Simulation summary

GFN1-xTB (tight binding) predicts that Ga₂ZnO₄ spinel (-0.5% uniaxial strain along [111]) has a volume of 11.7 Å³/atom.
PET-OMat-S (machine-learned potential) gives monoclinic TlKRb₂I₄ (P2/m) a formation energy of -1.40 eV/atom.
HSE06 gives tetragonal Co₂RhNb (P4/mmm) an elastic Debye temperature of 558.1 K.
PBEsol gives monoclinic Co₂SbAsTe₂ (P2₁) (remark: without LO-TO splitting) a highest zone-center phonon frequency of 278 cm-1.
HSE06 predicts that BaZnAl3 (I4mm) has a bulk modulus of 54 GPa.
PBEsol predicts that monoclinic CdPt₅ (C2/m) (remark: without LO-TO splitting) has a highest zone-center phonon frequency of 202 cm-1.
PET-OMAD-S (machine-learned potential) gives tetragonal Ga₂In₂BAs₅ (I4̄m2) a formation energy of -0.05 eV/atom.
HSE06 predicts that NbVNi4 (Cmmm) (remark: doubtful: the cell and its end members may not have kept one structure) has an energy of mixing from NbNi2 and VNi2 in the I4/mmm structure of 18.85 meV/atom.
rSCAN gives cubic InRh₂Mg (Fm3̄m) a density of states within about 0.2 eV of the Fermi level of 0.320 states/eV per atom and a mean Fermi velocity of 7.272 10⁵ m/s.
GLLB-SC gives chalcopyrite InAgTe₂ (at 2 GPa) a calculated band gap of 0.78 eV. Experiment gives InAgTe2 (I-42d) at ambient pressure a band gap of 1.0 eV (bulk).
PBEsol predicts that orthorhombic MgCaSrP₂ (Cmc2₁) has a mean electron effective mass of 0.33 m_e.
PBEsol gives monoclinic AlCdLiTe₃ (Cm) a formation energy of -0.56 eV/atom.
PBEsol predicts that antiperovskite SnSr₃O (Pm3̄m) (remark: without LO-TO splitting) has a highest zone-center phonon frequency of 248 cm-1.
PBEsol predicts that monoclinic AuAgBa₂O₄ (C2/m) (on the lattice of Sr2AgAuO4) (remark: without LO-TO splitting) has a highest zone-center phonon frequency of 633 cm-1.
HSE06 gives tetragonal In₂AgAsS₂ (I4̄m2) (at 4 GPa) a lattice constant a of 4.096 Å, a lattice constant c of 17.52 Å, a density of 5.384 g/cm³, a mean distance to the nearest neighbour of 2.495 Å, a shortest distance from S to its first shell of neighbours of 2.475 Å and a longest distance from S to its first shell of neighbours of 2.511 Å.
HSE06 gives monoclinic ZnMg₂C₃N₆ (C2/m) a calculated band gap of 4.25 eV.
HSE06 predicts that BaAg2Te2 (I4/mmm) has a calculated smallest direct gap of 1.470 eV.
PBEsol gives ScIr2Ga2 (I4/mmm) (on the lattice of LaIr2Ga2) a density of states within about 0.2 eV of the Fermi level of 0.542 states/eV per atom.
HSE06 gives orthorhombic LiAuCa (Imm2) (at 1.5 GPa) a volume of 21.7 Å³/atom.
PBEsol gives orthorhombic TaPb₂ScO₆ (Amm2) a static dielectric constant of 52.4. In experiments on PbSc0.5Ta0.5O3 (alloy), the static permittivity is 2000 (ceramic, 313 K, at 1 kHz, under 4 V/um bias).
DD-r2SCANH predicts that Bi2OSe2 (C2/m) has a calculated smallest direct gap of 1.617 eV.
r2SCAN predicts that Si (Ia-3) (+1.5% biaxial strain in the (110) plane) has a volume of 18.8 Å³/atom. As measured, unstrained Si (Ia-3) has a volume of 18.26 Å³/atom (diffraction).
PBEsol predicts that tetragonal Ga₃RuSr (I4mm) has a volume of 19.9 Å³/atom.
LDA (VWN) gives tetragonal Al₄Ge (I4/m) a density of states within about 0.2 eV of the Fermi level of 0.394 states/eV per atom.